First-principles data

formula	space group	system	theory	remark	result	measured
NiPd$_{2}$PtSi$_{4}$	No. 6	6 GPa	DFT (PBEsol)	-	density of states within about 0.2 eV of the Fermi level 0.252 states/eV per atom	-
LiBSe2	R3m	-	PBE+D3(BJ)	-	volume 17.6 Å³ per atom	-
α-quartz SiO2	P3221	+0.8% biaxial strain in the (0001) plane	PET-OMat-S+D3(BJ) (machine-learned potential)	-	energy relative to the unstrained cell 0.454 meV/atom; mean in-plane stress, positive in tension 0.720 GPa	-
ordered InSe$_{0.5}$S$_{0.5}$	No. 31	-	HSE06 hybrid DFT	-	calculated band gap 1.84 eV	-
C$_{2}$O$_{8}$SiW	No. 6	-	r2SCAN meta-GGA	-	formation energy -1.24 eV per atom	-
CN$_{7}$Ti$_{8}$	No. 65	-	PET-OMat-S (machine-learned potential)	-	formation energy -1.68 eV per atom	-
O$_{6}$Sn$_{5}$Zn	No. 8	-	DFT (PBE)	-	density 5.520 g/cm³; mean distance to the nearest neighbour 2.152 Å; lattice constant a 11.48 Å; lattice constant b 5.484 Å; lattice constant c 7.437 Å; β of the conventional cell 104.0 °	-
CoNiSi$_{4}$	No. 12	(010) in-plane biaxial strain of -1.5%	GFN1-xTB (tight binding)	-	volume 14.0 Å³ per atom	-
NaCl-type CrTe	-	-	DFT (PBE)	-	magnetic moment 2.00 μB per atom	CrTe (hexagonal pyrrhotite structure, P63/mmc): saturation moment per atom = 1.2 μB (0 K)
chalcopyrite BeN$_{2}$Si	-	-0.8% [001] uniaxial strain	DFT (PBEsol)	-	mean transverse strain 0.252 %	-
NbW$_{3}$	No. 10	-	SevenNet-0 (machine-learned potential)	-	lowest optical phonon at the zone centre (negative if imaginary) 71.12 cm⁻¹	-
AlGaInP$_{3}$	No. 44	(001) in-plane biaxial strain of +3%	DFT (PBEsol)	-	hole mass (harmonic mean over directions) 0.261 m_e; energy relative to the unstrained cell 13.11 meV/atom; mean in-plane stress, positive in tension 3.143 GPa	-
Mg$_{2}$N$_{4}$SiSn	No. 82	(100) in-plane biaxial strain of +3%	DFT (PBEsol)	doubtful	hole mass (harmonic mean over directions) 1.121 m_e	-
hexagonal Br$_{3}$La	-	-	HSE06@PBE	-	calculated band gap 5.39 eV	optical gap = 5.4 eV (10 K, synchrotron luminescence excitation spectra)
γ-N$_{5}$P$_{3}$	-	6 GPa	DFT (PBEsol)	-	longest distance from P to its first shell of neighbours 1.737 Å; change in volume -4.750 %	-
rock-salt HLi	-	applied [110]–[001] shear of +3.6%	MACE-MPA-0 (machine-learned potential)	-	energy relative to the unstrained cell 1.611 meV/atom; shear stress 1.811 GPa	-
CrN$_{2}$Nb	No. 187	-	DFT (PBE)	-	magnetic moment 0.15 μB per atom	-
MgSe$_{3}$Zn$_{2}$	No. 25	-	SevenNet-0 (machine-learned potential)	-	bulk modulus 53 GPa	-
Co$_{3}$Ir$_{2}$Ni	No. 12	-	DFT-LDA	-	density of states within about 0.2 eV of the Fermi level 1.399 states/eV per atom; spin polarisation near the Fermi level -8.25 %; largest spin moment on one atom 1.391 μB	-
SSeW	-	two-dimensional structure, in-plane ε$_{xx}$ = ε$_{yy}$ = -2%	SevenNet-0 (machine-learned potential)	-	energy relative to the unstrained cell 11.99 meV/atom; mean in-plane stress, positive in tension -3.299 N/m	-
As$_{3}$Mo$_{4}$P$_{2}$W	No. 8	(010) in-plane biaxial strain of -2%	DFT (PBE)	-	density of states within about 0.2 eV of the Fermi level 0.455 states/eV per atom; energy relative to the unstrained cell 15.90 meV/atom; mean in-plane stress, positive in tension -7.986 GPa	-
CGeInV	No. 160	-	PET-OMat-S (machine-learned potential)	-	volume 19.5 Å³ per atom	-
HfRu$_{2}$W	No. 47	-	DFT (PBE)	-	calculated band gap 0.00 eV	-
MgSe$_{3}$Te$_{2}$Zn$_{4}$	No. 160	-	DFT (PBEsol)	-	hole mass (harmonic mean over directions) 0.235 m_e	-
Cd$_{5}$Se$_{5}$TeZn	No. 8	-	PET-MAD-S 1.6 (machine-learned potential)	-	shear modulus (Hill average) 16.72 GPa; Young's modulus (Hill average) 44.85 GPa; Poisson's ratio (Hill average) 0.341; longitudinal speed of sound in a polycrystal 3.537 km/s; transverse speed of sound in a polycrystal 1.736 km/s; elastic Debye temperature 189.6 K	-
NbSi$_{4}$W	No. 12	(001) in-plane biaxial strain of -2%	AM05	-	density of states within about 0.2 eV of the Fermi level 0.267 states/eV per atom	-
TaNbMo2	P2/m	+3.6% uniaxial strain along [100]	DFT (PBEsol)	doubtful	energy relative to the unstrained cell 8.998 meV/atom	-
AlBNP	No. 187	-	rev-vdW-DF2	-	formation energy 1.46 eV per atom	-
cubic CsO4Cl	F-43m	-	rev-vdW-DF2	-	volume 20.6 Å³ per atom	volume = 21.01 Å³/atom (diffraction)
SiC	Pm	-	WC	-	volume 10.5 Å³ per atom	SiC (R3m): volume = 10.34 Å³/atom (diffraction)
NaYbS2	R-3m	on the lattice of NaYbSe2	DFT (PBEsol)	-	mean distance to the nearest neighbour 2.818 Å; mean distance from the S site to its 6 nearest neighbours 2.899 Å	-
Pb$_{3}$SiSn	No. 160	-	DFT-LDA	-	volume 34.2 Å³ per atom	-